{"formula": "BiNa₃Se₄", "sg": "I4̄2m, #121", "xc": "SCAN", "CBM effective mass [m_0]": 0.49}
{"formula": "Sc2S", "sg": "P4/nmm", "xc": "TM", "V/N [Å^3/atom]": 20.3}
{"formula": "Cu₃W", "sg": "P6₃/mmc, #194", "case": "on the lattice of WIr3", "xc": "r2SCAN meta-GGA", "mean NN distance [Å]": 2.700, "mean Cu-site bond distance (CN = 12) [Å]": 2.736}
{"formula": "Zr₄N₂SbS", "sg": "P6̄m2, #187", "xc": "SevenNet-0 (machine-learned potential)", "V/N [Å^3/atom]": 16.4}
{"formula": "Cs3AgTe", "sg": "P63/m", "case": "-0.5% uniaxial strain along [0001]", "xc": "HSE06 hybrid DFT", "elastic strain energy [meV per atom]": 0.092, "uniaxial stress σ (positive in tension) [GPa]": -0.122}
{"formula": "WS2", "sg": "R-3m", "xc": "HSE06+D3(BJ)", "calculated energy band gap [eV]": 0.00, "experimental value": "WS2 (2H): band gap = 1.4 eV (indirect, bulk)"}
{"formula": "TiBaN₂", "sg": "P4/nmm, #129", "xc": "TPSS", "formation enthalpy [eV/atom]": -1.33}
{"formula": "Cu₂AgAsTe₄", "sg": "I4̄2m, #121", "case": "+1.6% biaxial strain in the (001) plane", "xc": "DFT (PBEsol)", "lowest zone-center optical phonon frequency (negative if imaginary) [cm⁻¹]": 35.49}
{"formula": "F", "sg": "C2/m, #12", "case": "at 3 GPa", "xc": "PBEsol+D3(BJ)", "lowest zone-center optical phonon frequency (negative if imaginary) [cm⁻¹]": 134.9}
{"formula": "AgKF₂", "sg": "R3̄m, #166", "xc": "r2SCAN meta-GGA", "lowest zone-center optical phonon frequency (negative if imaginary) [cm⁻¹]": 85.71}
{"formula": "TaLiO₃", "sg": "Pm3̄m, #221", "xc": "BLYP", "maximum zone-centre phonon frequency ω_max of the modelled cell [cm⁻¹]": 948.0}
{"formula": "SnSrP₂O₈", "sg": "P3̄, #147", "xc": "SevenNet-l3i5 (machine-learned potential)", "G_H [GPa]": 25.03, "E_VRH [GPa]": 63.65, "Poisson's ratio (Hill)": 0.271, "longitudinal sound velocity v_l (polycrystalline) [km/s]": 4.418, "v_t (polycrystal) [km/s]": 2.475, "Debye temperature Θ_D from the average sound velocity [K]": 345.1}
{"formula": "BiRhS", "sg": "P2₁3, #198", "xc": "B1WC", "calculated energy band gap [eV]": 1.11}
{"formula": "Ag2Ga2SSe3", "sg": "C2", "case": "+1.6% biaxial strain in the (001) plane", "xc": "DFT-LDA", "calculated energy band gap [eV]": 0.43}
{"formula": "InAlSTe", "sg": "Pm", "case": "-1% biaxial strain in the (001) plane", "xc": "DFT (PBEsol)", "lowest zone-center optical phonon frequency (negative if imaginary) [cm⁻¹]": 37.38, "average electronic part of the relative permittivity": 13.98, "directionally averaged long-wavelength refractive index": 3.739}
{"formula": "AlRhRuNb", "sg": "P4mm, #99", "xc": "r2SCAN meta-GGA", "(ρλ)_ab [10⁻¹⁶ Ω m²]": 10.39, "c-axis resistivity–mean free path product [10⁻¹⁶ Ω m²]": 12.28}
{"formula": "ZnMgGe₂As₄", "sg": "I4̄, #82", "xc": "DFT (PBEsol)", "V/N [Å^3/atom]": 23.5}
{"formula": "CdSrO₂", "sg": "R3̄m, #166", "xc": "r2SCAN meta-GGA", "G_H [GPa]": 44.64, "E_VRH [GPa]": 118.7, "elastic stiffness constant C11 [GPa]": 183.0, "elastic stiffness constant C12 [GPa]": 95.25, "elastic stiffness constant C13 [GPa]": 78.27}
{"formula": "HfZrRh2As2", "sg": "P-4m2", "xc": "DFT (PBEsol)", "CBM effective mass [m_0]": 0.43}
{"formula": "Ga₃Fe", "sg": "P4₂/mnm, #136", "xc": "HSE06 hybrid DFT", "a [Å]": 6.189, "c-axis lattice parameter [Å]": 6.460, "crystal density [g cm⁻³]": 7.114, "mean NN distance [Å]": 2.353, "average distance d_avg from Fe to the 9 nearest atoms [Å]": 2.444, "experimental value": "a = 6.253, c = 6.546 Å (1.5 K, neutron powder diffraction)"}
{"formula": "CuAu-ordered AlCuSe₂", "xc": "HSE06+D3", "remark": "without LO-TO splitting", "highest-frequency Γ mode without LO–TO splitting [cm⁻¹]": 384}
{"formula": "BiScO₃", "sg": "Cc, #9", "xc": "DFT (PBEsol)", "a [Å]": 9.827, "unit-cell parameter b [Å]": 5.782, "c-axis lattice parameter [Å]": 10.01, "crystal density [g cm⁻³]": 7.440, "mean NN distance [Å]": 2.103, "interaxial angle β in the conventional cell [degrees]": 108.5}
{"formula": "VMoHf₂N₂", "sg": "Pm, #6", "xc": "DFT-LDA", "remark": "doubtful: it includes the strain energy of another functional's geometry", "formation enthalpy [eV/atom]": -1.20}
{"formula": "BiSbTe₃", "sg": "Pmn2₁, #31", "xc": "M06", "calculated minimum direct band gap [eV]": 1.662}
{"formula": "MgGa2SnN4", "sg": "I-42m", "xc": "AFQMC", "atomisation energy per atom [eV/atom]": 4.332}
{"formula": "Nb₂Ta₂C₃", "sg": "R3m, #160", "xc": "DFT (PBEsol)", "elastic stiffness constant C33 [GPa]": 507.9, "elastic stiffness constant C44 [GPa]": 99.20, "Poisson's ratio (Hill)": 0.293, "longitudinal sound velocity v_l (polycrystalline) [km/s]": 6.405, "v_t (polycrystal) [km/s]": 3.463, "Debye temperature Θ_D from the average sound velocity [K]": 500.2}
{"formula": "PdCu2Sn2", "sg": "P-6m2", "xc": "DFT (PBEsol)", "V/N [Å^3/atom]": 17.7}
{"formula": "Ga₂MgSeSTe₂", "sg": "P1, #1", "xc": "DFT-LDA", "CBM effective mass [m_0]": 0.18}
{"formula": "ZnMg₄Se₅", "sg": "R3m, #160", "xc": "DFT (PBEsol)", "elastic stiffness constant C13 [GPa]": 34.28, "elastic stiffness constant C33 [GPa]": 85.15, "elastic stiffness constant C44 [GPa]": 13.68, "Poisson's ratio (Hill)": 0.352, "longitudinal sound velocity v_l (polycrystalline) [km/s]": 4.468, "v_t (polycrystal) [km/s]": 2.136}
{"formula": "Rh₃NiRu₄P₄", "sg": "P4̄3m, #215", "xc": "BEEF-vdW", "formation enthalpy [eV/atom]": -0.51}
{"formula": "Nb₂Ta₂CN", "sg": "P3m1, #156", "case": "+1% biaxial strain in the (11-20) plane", "xc": "DFT (PBEsol)", "lowest zone-center optical phonon frequency (negative if imaginary) [cm⁻¹]": 69.93}
{"formula": "PbCl₂F", "sg": "I4/mmm, #139", "xc": "vdW-DF3-opt2", "remark": "doubtful: it includes the strain energy of another functional's geometry", "formation enthalpy [eV/atom]": -1.32}